r²SCAN+SOC predicts that Pb2FeTaO6 [Pmm2] (-1% uniaxial strain along [001]) (remark: not the ground state) has a largest atomic spin magnetic moment of 4.123 Bohr magnetons and a max. abs. orbital moment on a single atom of 0.015 Bohr magnetons. In experiments on unstrained Pb2FeTaO6 (alloy, R3m), the ordered moment is 3.08 μB (for Fe, 10 K, neutron powder diffraction).